Calculated properties

| Formula | Space group | Case | Functional | Remark | Result | experiment |
|---|---|---|---|---|---|---|
| SnSSe | #9 | uniaxial strain ε = +0.8% along [010] | DFT-r2SCAN | - | lattice parameter along the a axis 8.493 Å; lattice parameter b 8.600 Å; cell parameter along the c axis 6.526 Å; mass density 4.121 g/cm^3; mean nearest-neighbour distance 2.458 Å; shortest Se–neighbor distance in the first coordination shell 2.539 Å | - |
| BiSbO4 | #65 | uniaxial strain ε = +1.6% along [010] | GW (G₀W₀@PBE) | - | calculated smallest direct gap 2.773 eV | - |
| Zn2SbI | P-6m2 | on the lattice of Zn2AsI | revPBE | - | DOS(EF) 0.321 states/eV per atom; mean Fermi velocity ⟨vF⟩ 7.042 10⁵ m/s | - |
| NbTe2 | - | sheet | DFT-r2SCAN | doubtful | E_vac − EF 4.8 eV | - |
| SrHfSb2Se2 | #99 | with the lattice vectors of SrHfSb2Te2 | DFT-r2SCAN | without LO-TO splitting | highest phonon wavenumber at q = 0 (without LO–TO splitting) 170 cm-1 | - |
| NbWSSe3 | #156 | +2% isotropic strain within the (0001) plane | PBE+D3(BJ) | - | lattice parameter along the a axis 3.385 Å; cell parameter along the c axis 12.38 Å; mass density 7.380 g/cm^3; mean nearest-neighbour distance 2.532 Å; shortest S–neighbor distance in the first coordination shell 2.466 Å; longest S–neighbour distance in the first coordination sphere 2.466 Å | - |
| cubic perovskite CsCaF3 | #221 | applied [110]–[001] shear of +3.38% | DFT-PBEsol | - | lowest q = 0 optical phonon frequency ν_opt (minus sign if imaginary) 77.35 cm-1; average high-frequency dielectric constant 2.399; static refractive index n(0) averaged over directions 1.549 | - |
| Zr2WHfSi4 | Pm | - | DFT-r2SCAN | - | N(E) within ~0.2 eV of EF 0.435 states/eV per atom | - |
| TaNi3Cu3Ga | #47 | uniaxial strain ε = -0.8% along [100] | DFT-PBEsol | - | N(E) within ~0.2 eV of EF 0.985 states/eV per atom; energy difference ΔE with respect to the unstrained lattice 0.216 meV atom⁻¹ | - |
| zinc-blende GaSb | - | -1% isotropic strain within the (001) plane | DFT-PBEsol | - | energy difference ΔE with respect to the unstrained lattice 1.745 meV atom⁻¹; average in-plane stress (σxx + σyy)/2 (tensile > 0) -0.891 GPa | - |
| Sn2Si | Imm2 | - | PET-OMAD-S (machine-learned potential) | - | formation enthalpy 0.1 eV per atom | - |
| WN | F-43m | - | revPBE | doubtful: it includes the strain energy of another functional's geometry | formation enthalpy 0.3 eV per atom | WN (δ, WC-type, P-6m2): formation enthalpy -24.5 kJ/mol (298 K) |
| MnHfO3 | #161 | +0.75% isotropic strain within the (0001) plane | DFT-PBE | - | atomic volume 12 Å³ per atom | - |
| LaScO3 | I4/mcm | at 10 GPa | SevenNet-0+D3(BJ) (machine-learned potential) | - | atomic volume 12 Å³ per atom | LaScO3 (Pnma) at ambient pressure: volume 13.31 Å³/atom (diffraction) |
| M'-YTaO4 | P2/c | -0.5% uniaxial strain along [010] | DFT-PBE | - | energy difference ΔE with respect to the unstrained lattice 0.159 meV atom⁻¹; uniaxial stress (tension positive) -0.549 GPa | - |
| Fe5Co4Pt2Ni3 | P4mm | +3% uniaxial strain along [001] | DFT-PBE | - | N(E) within ~0.4 eV of EF 1.022 states/eV per atom; spin polarization near the Fermi level -58.79 %; largest local spin magnetic moment μ_spin 2.827 μB; energy difference ΔE with respect to the unstrained lattice 2.755 meV atom⁻¹; uniaxial stress (tension positive) 2.031 GPa | - |
| SnNb2CGe2 | #119 | - | PET-OMAD-S (machine-learned potential) | without LO-TO splitting | highest phonon wavenumber at q = 0 (without LO–TO splitting) 699 cm-1 | - |
| rutile-type ZrO2 | - | - | DFT-PBEsol | - | ε(0) 35 | ZrO2 (phase not stated): static permittivity 25 |
| Pb2InNbO6 | #38 | -2% isotropic strain within the (100) plane | DFT-PBE | - | lattice parameter along the a axis 8.275 Å; lattice parameter b 5.899 Å; cell parameter along the c axis 6.041 Å; mass density 8.088 g/cm^3; mean nearest-neighbour distance 2.045 Å; shortest O–neighbor distance in the first coordination shell 1.856 Å | - |
| GeSb2Se2Te2 | - | freestanding sheet, uniaxially strained by +2.25% along a shortest lattice vector | DFT-PBEsol | - | mean nearest-neighbour distance 2.828 Å; thickness d from the bottommost to the topmost atom 10.65 Å; shortest Se–neighbor distance in the first coordination shell 2.611 Å; longest Se–neighbour distance in the first coordination sphere 2.800 Å; in-plane lateral strain -0.647 % | - |
| zinc-blende ScN | #216 | - | r2SCANh | - | calculated band gap Eg 3.5 eV | ScN (Fm-3m): band gap 0.9 eV |
| TaNb3N4 | #156 | P = 9 GPa | DFT (LDA) | - | lattice parameter along the a axis 2.913 Å; cell parameter along the c axis 11.09 Å; mass density 10.50 g/cm^3; mean nearest-neighbour distance 2.165 Å; shortest Nb–neighbor distance in the first coordination shell 2.156 Å; longest Nb–neighbour distance in the first coordination sphere 2.226 Å | - |
| Al2NP | #156 | - | DFT-PBEsol | - | atomic volume 15 Å³ per atom | - |
| ZrTi2Zn2Sn2 | #69 | (010) biaxial strain, ε∥ = -3%, ε⊥ = 0 | PET-OMAD-S (machine-learned potential) | - | energy difference ΔE with respect to the unstrained lattice 29.26 meV atom⁻¹; average in-plane stress (σxx + σyy)/2 (tensile > 0) -9.421 GPa | - |